First-principles data

crystal & space group & system & method & remark & IP [eV] & measured \\
\hline
Sn3GeO4 & - & sheet & DFT-PBEsol & doubtful & 5.4 & - \\
rhombohedral GeSe & R3m & sheet, 2 layers & DFT-r2SCAN & doubtful & 4.7 & GeSe (orthorhombic layered, Pnma): ionisation energy 5.48 eV (XPS) \\
SnGeTe2 & Cm & (010) surface, 8.6 Å film & DFT-HSE06 & - & 4.7 & - \\
beta-GaSe & - & ultrathin sheet, 1 monolayer & PBE+D4 & - & 5.8 & GaSe (phase not stated): ionisation energy 5.4 eV \\
Li4AlTaO6 & Amm2 & (010) surface, 10.3 Å film & DFT-PBEsol & - & 5.1 & - \\
Bi$_4$Sb$_2$Te$_7$S$_2$ & - & ultrathin sheet & HSE06@PBE & - & 5.4 & - \\
cubic RbBH4 & F-43m & (001) surface, 17.4 Å film & DFT-PBEsol & - & 6.4 & - \\
Sn2SSe & Pmc21 & sheet, 3 layers & PBE0@PBE & doubtful & 5.1 & - \\
Al2S3 & R-3c & (10-10) surface, 5.2 Å film & DFT (LDA) & - & 6.5 & - \\
GeTe & - & ultrathin sheet & SCAN & - & 4.4 & - \\
MgCdSe2 & Pmn21 & (110) surface, 7.6 Å film & DFT-PBEsol & - & 5.6 & - \\
(110)-oriented Ta$_2$O$_5$ surface & No. 65 & d$_{slab}$ = 11.0 Å & HSE06@PBE & - & 7.7 & - \\
(001)-oriented B1 NaH surface & - & d$_{slab}$ = 16.8 Å & HSE06@PBE & - & 4.9 & - \\
(11-20)-oriented wurtzite MgTe surface & - & d$_{slab}$ = 16.0 Å & PW91 & - & 5.9 & - \\
(010)-oriented In$_2$AlP$_3$ surface & No. 9 & d$_{slab}$ = 12.2 Å & DFT-PBEsol & - & 5.4 & - \\
(100)-oriented BiSi$_2$NbO$_8$ surface & No. 119 & d$_{slab}$ = 6.9 Å & DFT-PBE & - & 6.6 & - \\
MgSn$_2$O$_3$ & No. 12 & ultrathin sheet, 1 monolayer & PBE+D3(BJ) & - & 4.9 & - \\
(010)-oriented GaBAl$_2$As$_2$Sb$_2$ surface & No. 8 & d$_{slab}$ = 4.0 Å & DFT-PBEsol & - & 5.3 & - \\
(001)-oriented beta-Ag$_2$Te surface & - & d$_{slab}$ = 15.5 Å & r2SCAN+D3(BJ) & - & 4.3 & - \\
(110)-oriented cubic AlAs surface & - & d$_{slab}$ = 8.0 Å & PBE+D3(BJ) & - & 5.4 & AlAs (F-43m): ionisation energy 6 eV \\
InGaSTe & Pmn21 & (100) surface, 4.1 Å film & DFT (LDA) & - & 5.5 & - \\
zinc-blende GaAs & F-43m & (110) surface, 4.1 Å film & DFT-PBE & - & 5.2 & ionisation energy 5.56 eV ((110) face) \\
Sb$_2$Se$_2$S & - & ultrathin sheet & DFT-r2SCAN & doubtful & 5.8 & - \\
SbBr$_3$ & No. 148 & ultrathin sheet, number of layers: 4 & DFT (LDA) & - & 7.0 & - \\